{"formula": "A-type Nd2O3", "xc": "DFT (r2SCAN)", "remark": "doubtful: the cell isn't fully relaxed", "magnetic moment [μB per atom]": 1.20}
{"formula": "ordered Ba0.25Sr0.75InP", "sg": "#107", "xc": "DFT (r2SCAN)", "length of lattice vector a [angstrom]": 6.236, "lattice constant c [angstrom]": 18.61, "density ρ [g cm⁻³]": 4.514, "average nearest-neighbor distance ⟨dNN⟩ [angstrom]": 2.675, "average P nearest-neighbor distance [angstrom]": 2.459}
{"formula": "α-Y", "xc": "DFT (r2SCAN)", "cell volume per atom [Å^3/atom]": 33.5, "measured": "volume 33.01 Å³/atom (diffraction)"}
{"formula": "LiCa2CuO4", "sg": "P4/mmm", "xc": "PBEsol+DMFT", "largest long-lived d-shell local moment in the paramagnetic state [Bohr magnetons]": 0.025, "maximum instantaneous local moment of a d shell [Bohr magnetons]": 0.813}
{"formula": "Zn2C", "sg": "#225", "xc": "DFT (LDA)", "optical transition energy (median) [eV]": 3.425}
{"formula": "Nb2CoIrSi2", "sg": "#115", "case": "m/n superlattice, m = 1, n = 1", "xc": "DFT-PBEsol", "hole effective mass (harmonic mean over directions) [m0]": 0.293, "GH [GPa]": 99.05, "E_Hill [GPa]": 257.3, "Hill-averaged Poisson ratio": 0.299, "isotropic aggregate VP [km/s]": 6.310, "polycrystalline transverse sound velocity [km/s]": 3.380}
{"formula": "CMo2", "sg": "#164", "xc": "rev-vdW-DF2", "remark": "doubtful: it includes the strain energy of another functional's geometry", "E_form [eV/atom]": -0.12, "measured": "CMo2 (hexagonal, P63/mmc): formation enthalpy -11 kcal/mol"}
{"formula": "Ti2Pd3Pt3", "sg": "#166", "case": "m/n superlattice, m = 1, n = 1", "xc": "PET-OMAD-S (machine-learned potential)", "E_form [eV/atom]": -0.80}
{"formula": "ordered Cs0.5Rb0.5HTe", "sg": "#11", "case": "m/n superlattice, m = 2, n = 2", "xc": "TM", "E_form [eV/atom]": -0.57}
{"formula": "Zr6GeBi2", "sg": "P-6", "xc": "DFT-PBEsol", "calculated E_gap [eV]": 0.00}
{"formula": "ordered NbSe0.5S0.5", "sg": "#25", "case": "m/n superlattice, m = 2, n = 2", "xc": "DFT (r2SCAN)", "average distance between Se and its 6 nearest neighbours [angstrom]": 2.622}
{"formula": "GaTeSiAs", "case": "nanosheet, 180°-twisted bilayer, Te-on-Si stacking", "xc": "DFT (LDA)", "calculated E_gap [eV]": 0.71}
{"formula": "BaSrAu2As2", "sg": "P-3m1", "case": "1 + 1 superlattice", "xc": "optPBE-vdW", "optical reflectance for 589 nm light [%]": 49.82, "real part of the complex refractive index at 589 nm": 4.160, "optical extinction coefficient at a wavelength of 589 nm": 2.556, "real part of the complex refractive index at 193 nm": 1.617, "optical extinction coefficient at a wavelength of 193 nm": 1.679}
{"formula": "ordered LaPd2SbAs0.5P0.5", "sg": "#115", "case": "m/n superlattice, m = 1, n = 1", "xc": "DFT (r2SCAN)", "calculated E_gap [eV]": 0.00}
{"formula": "ordered Cs0.5Rb0.5MgSb", "sg": "#99", "xc": "hybrid DFT (HSE06)", "electron effective mass [m0]": 0.28}
{"formula": "SrZnIn2Sn", "sg": "#107", "xc": "DFT-PBEsol", "density of states within about 0.4 eV of the Fermi energy [states/eV per atom]": 0.302}
{"formula": "V3Mo3Sn2", "sg": "#148", "case": "m/n superlattice, m = 2, n = 2", "xc": "DFT-PBEsol", "E_form [eV/atom]": -0.11}
{"formula": "NaCuMnTe2", "sg": "P3m1", "xc": "DFT-PBEsol", "cell volume per atom [Å^3/atom]": 24.6}
{"formula": "In2Ga2AsPSb2", "sg": "P2", "case": "1 + 1 superlattice", "xc": "SevenNet-0 (machine-learned potential)", "GH [GPa]": 16.18, "E_Hill [GPa]": 43.28, "highest zone-center phonon frequency of the computed cell [cm⁻¹]": 274.3, "Hill-averaged Poisson ratio": 0.338, "Vickers hardness (empirical model) [GPa]": 2.443, "isotropic aggregate VP [km/s]": 3.580}
{"formula": "C15 Laves phase TaV2", "xc": "PET-MAD-S 1.6 (machine-learned potential)", "GH [GPa]": 78.61, "E_Hill [GPa]": 204.5, "C11 [GPa]": 293.1, "C12 [GPa]": 110.1, "C44 [GPa]": 71.02, "Hill-averaged Poisson ratio": 0.301, "measured": "shear modulus 47.8 GPa (10 K, resonant ultrasound spectroscopy), Poisson's ratio 0.375 (300 K, resonant ultrasound spectroscopy); TaV2 (alloy, Im-3m): Young's modulus 143.8 GPa (295 K, resonant ultrasound spectroscopy)"}
{"formula": "Sr2SbBr", "sg": "R-3m", "xc": "DFT (r2SCAN)", "remark": "doubtful", "electron effective mass [m0]": 0.30}
{"formula": "ordered Ta0.5Nb0.5S2", "sg": "#187", "case": "m/n superlattice, m = 3, n = 3", "xc": "r²SCAN+D3(BJ)", "cell volume per atom [Å^3/atom]": 19.2}
{"formula": "Ca2Mg4Se3S3", "sg": "P2/m", "case": "1 + 1 superlattice", "xc": "hybrid DFT (HSE06)", "density ρ [g cm⁻³]": 3.405, "average nearest-neighbor distance ⟨dNN⟩ [angstrom]": 2.713, "length of lattice vector a [angstrom]": 6.725, "b-axis lattice constant [angstrom]": 3.886, "lattice constant c [angstrom]": 9.525, "conventional unit-cell parameter β [degrees]": 90.05}
{"formula": "ordered Hf0.5Zr0.5NiAuSi2", "sg": "#115", "case": "m/n superlattice, m = 1, n = 1", "xc": "DFT-PBEsol", "calculated E_gap [eV]": 0.00}